| Crystal | Symmetry | System | Theory | Calculated lowest direct bandgap [eV] | measured |
|---|---|---|---|---|---|
| GaInO4Zn | R3m | under biaxial strain of -0.8% in the (0001) plane | DFT-PBE | 1.117 | unstrained GaInO4Zn (R-3m): band gap = 3.27 eV (powder, optical gap) |
| GaAl2Sb3 | I-4m2 | +0.5% uniaxial strain along [001] | PBE0 | 2.089 | - |
| YIn4N5 | C2/m | - | DFT-PBEsol | 0.572 | - |
| Mo2S3Se | P3m1 | - | PBE+D3(BJ) | 1.305 | - |